HSE06@PBE run on W3MoO12 (Pmmm), -1.6% biaxial strain in the (010) plane finished: calculated VBM–CBM gap = 1.93 eV
DFT-PBEsol run on Al₃FeRh₂ (P4/mmm), +3.6% shear, axes [100] and [001] finished: calculated VBM–CBM gap = 0.00 eV
DFT-r2SCAN run on N₂RuVZr (R3m), at the lattice parameters of RuZrNbN₂ finished: calculated VBM–CBM gap = 0.00 eV
DFT-HSE06 run on AlCo₂Fe₄Hf₄In₃Rh₂ (Fmm2) (remark: doubtful) finished: calculated VBM–CBM gap = 0.62 eV
HISS run on Mo2Re2S7Te (Pm) finished: calculated VBM–CBM gap = 0.00 eV
HISS+SOC run on Ga₂Ni₃Sc (P6₃/mmc), under uniaxial strain of -2% in the [0001] direction finished: calculated VBM–CBM gap = 0.00 eV
DFT-HSE06 run on La₂O₂Sc (I4/mmm) finished: calculated VBM–CBM gap = 0.00 eV
OFR2 run on IrLa₈RuZn₆ (Cmmm), 1 GPa finished: calculated VBM–CBM gap = 0.00 eV
M08-SO run on In₆S₇ (P2₁/m), +1.5% equibiaxial strain in (001) (remark: doubtful: the step to a band edge, which was taken from another method's bands, may not hold here) finished: calculated VBM–CBM gap = 2.78 eV [observed: unstrained In6S7 (P21/m): band gap 0.93 eV (optical band-edge spectroscopy)]
vdW-DF-C09 run on ordered Al₀.₈Ga₀.₂N (I4̄m2) finished: calculated VBM–CBM gap = 3.17 eV
SCAN run on Ti4TaAl5 (P4/mmm) finished: calculated VBM–CBM gap = 0.00 eV
HSE03 run on Hf₃In₃IrPd (P6̄) finished: calculated VBM–CBM gap = 0.00 eV
DFT-HSE06 run on B₄C₄LiNa₃ (P6̄m2) finished: calculated VBM–CBM gap = 0.55 eV
DFT-r2SCAN run on V3WSi2C6 (P3m1), on the lattice of Nb3WSi2C6 finished: calculated VBM–CBM gap = 0.00 eV
MS2 run on F₅H₂NTe (P2₁) finished: calculated VBM–CBM gap = 3.29 eV
DFT-HSE06 run on AgH₆IrLi₂ (P3̄m1) finished: calculated VBM–CBM gap = 3.10 eV